Within GW (G0W0@PBE), alpha-CsCl in No. 221 (-0.5% biaxial strain in the (111) plane) is found to have a calculated lowest direct bandgap of 7.810 eV. In experiments on unstrained CsCl (CsCl type, Pm-3m), the band gap is 8.3 eV (mostly low-temperature values).
Within DFT (r2SCAN), TiMo3CN3 in No. 156 (+0.8% biaxial strain in the (0001) plane) is found to have an atomic volume of 10.2 Å³ per atom.
BaFe2P2 in No. 139 (-2% biaxial strain in the (100) plane) was studied in PET-OMat-S (machine-learned potential), where its atomic volume equals 17.6 Å³ per atom. In the lab, unstrained BaFe2P2 (I4/mmm) shows a volume of 18.35 Å³/atom (diffraction).
Sn2Si5Ge7 in No. 44 (Imm2 order with 48% unlike pairs) was studied in PET-OMAD-S (machine-learned potential), where its relative energy taking the Imm2 atomic ordering with 29% unlike-species pairs as zero equals -3.622 meV/atom.
Ag3Cu3Al2 in No. 25 was studied in PET-OMat-S (machine-learned potential), where its frequency of the lowest Γ-point optical mode (negative values denote imaginary frequencies) equals 65.52 cm⁻¹.
Within BLYP, YSc2As3 in No. 123 is found to have an atomic volume of 23.1 Å³ per atom.
Within MACE-MPA-0 (machine-learned potential), La2YAl3O9 in No. 123 is found to have a formation energy from the elements of -3.42 eV per atom.
Within DFT (r2SCAN), AlCu in No. 123 (remark: doubtful: it relaxed to a cell whose proportions differ from the given one's by over 8%) is found to have a density of states within about 0.2 eV of the Fermi energy of 0.272 states/eV per atom and an average electron speed at the Fermi level of 9.395 10⁵ m/s.
alpha-Cr2O3 (+0.75% uniaxial strain along [11-20]) was studied in DFT (PBEsol), where its net spin moment equals 0.00 μB per atom.
Within rev-vdW-DF2, B2NP in C2/m (remark: without LO-TO splitting) is found to have a top zone-centre optical mode of 1232 cm⁻¹.
A freestanding sheet of SrHfTe6 (+2% biaxial strain in its plane) was studied in DFT (PBEsol), where its density of states within about 0.2 eV of the Fermi energy equals 0.422 states/eV per atom, its strain energy equals 10.71 meV/atom and its average in-plane stress (tensile positive) equals 3.472 N/m.
CoCu in No. 194 (+1.6% uniaxial strain along [1-100]) was studied in MACE-MPA-0 (machine-learned potential), where its strain energy equals 1.776 meV/atom and its uniaxial tensile stress (negative in compression) equals 3.149 GPa.
HfSiGeO6 in No. 3 was studied in DFT (PBE) (remark: doubtful), where its reciprocal of the direction-averaged inverse hole effective mass equals 2.646 m_0.
rutile SnO2 in No. 136 was studied in PBE0, where its calculated Eg equals 3.41 eV. Experimentally, SnO2 (P42/mnm) has a band gap of 3.7 eV (rutile, 0 K).
Cr2B in No. 140 was studied in DFT (PBEsol), where its atomic volume equals 9.1 Å³ per atom. In the lab, Cr2B (I4/mcm) shows a volume of 9.67 Å³/atom (diffraction).
Within DFT (r2SCAN), Ag2Mn2B2O7 in No. 163 is found to have a maximum atom-resolved spin moment of 3.970 μB.
GaB7N4P4 in Pmm2 was studied in DFT (LDA) (remark: doubtful: it includes the strain energy of another functional's geometry), where its formation energy from the elements equals -0.45 eV per atom.
Within PET-OMat-S (machine-learned potential), Zn2SnGeN4 in No. 7 is found to have an atomic volume of 12.8 Å³ per atom.
Ag2CdTl in Pmm2 (-1% uniaxial strain along [100]) was studied in DFT (PBE), where its maximum first-shell bond length around cadmium equals 3.328 Å and its strain averaged over the two transverse directions equals 0.293 %.
Within PET-OMAD-S (machine-learned potential), GaS in No. 186 (remark: doubtful: it includes the strain energy of another functional's geometry) is found to have a relative energy E_rel (reference: P-6m2 structure) of 0.13 meV/atom.
Sn2GeSi in Pmm2 (+2% biaxial strain in the (001) plane) was studied in DFT (PBE) (remark: doubtful), where its density of states within about 0.2 eV of the Fermi energy equals 0.061 states/eV per atom.
Sn4Ge7Si in P3m1 (-1.6% biaxial strain in the (0001) plane) was studied in DFT (LDA), where its atomic volume equals 24.9 Å³ per atom.
Within rigid-ion Morse (force field), Mg3ZnO4 in No. 221 (+2.4% uniaxial strain along [111]) is found to have an atomic volume of 9.5 Å³ per atom.
Within PET-OMat-S (machine-learned potential), Ti3MoSi4 in No. 47 (-1.5% biaxial strain in the (010) plane) is found to have a strain energy of 6.396 meV/atom and a mean biaxial stress (tension positive) of -4.799 GPa.
Sr4Fe6TeO16 in No. 42 was studied in PBE+U, where its maximum atom-resolved spin moment equals 4.200 μB.
stannite-type Cu2ZnGeSe4 (at 2 GPa) was studied in DFT (PBE), where its a-axis length equals 5.600 Å, its c equals 11.20 Å, its ρ equals 5.495 g/cc, its average nearest-neighbour interatomic distance equals 2.409 Å, its shortest Zn–X distance (X in the first shell) equals 2.483 Å and its maximum first-shell bond length around zinc equals 2.483 Å. Experiment gives Cu2ZnGeSe4 (I-42m) at ambient pressure a = 5.606 Å (reported as stannite, Cu/Zn disorder likely, X-ray diffraction). Experiment gives Cu2ZnGeSe4 (tetragonal stannite, I-42m) at ambient pressure a density of 5.54 g/cm³ (calculated from X-ray cell).
Within DFT (r2SCAN), GeSi3 in No. 156 is found to have an a-axis length of 3.866 Å, a c of 6.393 Å, a ρ of 3.149 g/cc and an average nearest-neighbour interatomic distance of 2.369 Å.
Within DFT (PBE), GeBiGaS4 in I-4m2 is found to have an atomic volume of 22.4 Å³ per atom.
Mg5S2Se2Te in No. 160 was studied in DFT (LDA), where its me* equals 0.20 m_0.
Within DFT (PBEsol), rock-salt InAs in No. 225 is found to have an atomic volume of 22.6 Å³ per atom. In experiments on InAs (F-43m), the volume is 27.79 Å³/atom (diffraction).
LiPbAlAs2 in Pmmm was studied in DFT (LDA), where its a-axis length equals 3.697 Å, its c equals 7.126 Å, its ρ equals 5.347 g/cc and its average nearest-neighbour interatomic distance equals 2.609 Å.
GaAlB2N4 in No. 8 (+3% uniaxial strain along [001]) was studied in DFT (PBEsol), where its strain energy equals 10.74 meV/atom and its uniaxial tensile stress (negative in compression) equals 13.98 GPa.